Simulation summary

In experiments on In2O (phase not stated) at ambient pressure, the density is 6.99 g/cm³. In2O [Pn-3m] (at 2 GPa) was studied in LDA, where its lattice parameter a equals 4.915 angstrom, its ρ equals 6.873 g/cm³ and its average nearest-neighbour interatomic distance equals 2.128 angstrom. Within PBEsol, rhombohedral Co₃Ir₂Si₁₀ [R-3m] (biaxial ε∥ = -2.4%, (010) plane) is found to have a c-axis lattice parameter of 46.92 angstrom, a ρ of 7.037 g/cm³, an average nearest-neighbour interatomic distance of 2.271 angstrom, a minimum first-shell distance around Ir of 2.400 angstrom, a maximum first-shell Ir–neighbour separation r_max of 2.472 angstrom and a perpendicular strain ε⊥ along the (010) normal of 2.630 %. Within revPBE, a freestanding sheet of ordered W₀.₅Mo₀.₅S₂ (uniaxial strain εxx = -1%, x ∥ shortest lattice vector) is found to have a computed direct gap Eg,dir of 1.877 eV. rhombohedral In₂Ga₂PSb₃ [R3m] was studied in PET-OMAD-S (machine-learned potential), where its lowest zone-center optical phonon frequency (negative if imaginary) equals 28.25 cm^-1. Within PBE+D2, cubic ordered GaAs₀.₇₅P₀.₂₅ [P-43m] is found to have a V/N of 21.7 Å³/atom. orthorhombic Pd₂NiCd [Pmm2] (using the Pd₂NiZn cell parameters) was studied in LDA, where its magnetic moment equals 0.06 μ_B/atom. cubic manganese aluminum [Pm-3m] was studied in PW91 (remark: not the ground state; doubtful), where its electronic density of states near the Fermi level (within about 0.4 eV) equals 1.745 states/eV per atom. Measurements on unstrained TeO2 (alpha-TeO2 (paratellurite), P41212) find a smallest direct gap of 3.79 eV (powder, diffuse reflectance spectroscopy). Within HSE06@PBE, gamma-TeO2 [P212121] (+1.6% uniaxial strain along [100]) is found to have a computed direct gap Eg,dir of 4.371 eV. When SrTiO3 (Pm-3m) is measured, the density is 5.12 g/cm³ (293 K). Within PBEsol, tetragonal STO [P4mm] is found to have a lattice parameter a of 3.890 angstrom, a c-axis lattice parameter of 3.905 angstrom, a ρ of 5.157 g/cm³, an average nearest-neighbour interatomic distance of 2.074 angstrom and a shortest Ti–X distance (X any atom) of 1.883 angstrom. orthorhombic Ti₂N₂ClBr [Pmm2] (biaxial ε∥ = +0.75%, (001) plane) was studied in MACE-MPA-0+D3(BJ) (machine-learned potential) (remark: without LO-TO splitting), where its ω_max(Γ) equals 569 cm^-1. Within PBEsol, orthorhombic K₆SiTe [Pmmm] is found to have a ρ of 1.497 g/cm³, an average nearest-neighbour interatomic distance of 3.353 angstrom, a lattice parameter a of 6.176 angstrom, a lattice constant b of 6.653 angstrom, a c-axis lattice parameter of 10.53 angstrom and a mean distance between the K site and its first-shell neighbors of 3.509 angstrom. Within HSE06@PBE, trigonal GeBi₃InTe₇ [P3m1] (under 1 GPa pressure) is found to have a computed bandgap of 0.40 eV. trigonal zinc sulphide [P3m1] (biaxial ε∥ = -2%, (0001) plane) was studied in PET-OMAD-S+D3(BJ) (machine-learned potential), where its strain energy per atom equals 7.735 meV per atom and its average of the two in-plane principal stresses (tension taken as positive) equals -3.379 GPa. ZrTaSnSe6 [P3m1] (+1% uniaxial strain along [11-20]) was studied in rev-vdW-DF2, where its V/N equals 24.5 Å³/atom. Within LDA, tetragonal Sr₂CaZr₃O₉ [P4/mmm] (under 4.5 GPa pressure) is found to have an effective mass of electrons of 0.47 m₀. Experiment gives HgS (cinnabar, P3121) a longitudinal speed of sound of 2.4 km/s and a transverse speed of sound of 1.27 km/s. Experiment gives HgS (phase not stated) a Debye temperature of 152 K (calorimetric, extrapolated to 0 K). Within PBEsol, beta-mercury sulfide is found to have a longitudinal acoustic velocity (polycrystalline average) of 3.272 km/s, a transverse elastic wave velocity in the polycrystal of 1.435 km/s and a θD^el of 163.6 K. Within PBE, CsInTi2O6 [I-42m] (at 4 GPa) is found to have an effective mass of electrons of 0.45 m₀. Within PET-OMAD-S (machine-learned potential), Ti2InC [P63/mmc] (+0.75% biaxial strain in the (11-20) plane) is found to have a strain energy per atom of 1.420 meV per atom and an average of the two in-plane principal stresses (tension taken as positive) of 2.026 GPa. ZrCuSi2 [P4/nmm] was studied in PBE, where its formation energy equals -0.54 eV atom⁻¹. monoclinic NiTi [P2₁/m] was studied in SCAN, where its electronic density of states near the Fermi level (within about 0.2 eV) equals 0.458 states/eV per atom and its Fermi velocity averaged over the Fermi surface equals 2.694 10⁵ m/s. orthorhombic ordered WGe₀.₂Si₁.₈ [Imm2] (uniaxially strained by -3.6% along [010]) was studied in PBE, where its computed bandgap equals 0.00 eV. Cu3Au-type HfRh₃ was studied in r2SCAN+rVV10, where its electronic density of states near the Fermi level (within about 0.2 eV) equals 0.781 states/eV per atom, its Fermi velocity averaged over the Fermi surface equals 4.718 10⁵ m/s, its Hill shear modulus equals 131.8 GPa, its Young's modulus (Voigt–Reuss–Hill average) equals 336.1 GPa, its elastic constant C11 equals 371.5 GPa and its elastic constant C12 equals 188.1 GPa. monoclinic ordered MgS₀.₇₅Te₀.₂₅ [Pm] ([010] axis strained by +2.25%, remaining dimensions unchanged) was studied in PW91, where its computed bandgap equals 2.19 eV. Within PBE+U, CaNiSi2O6 [C2/c] is found to have a highest spin magnetic moment among all atomic sites of 1.810 μB.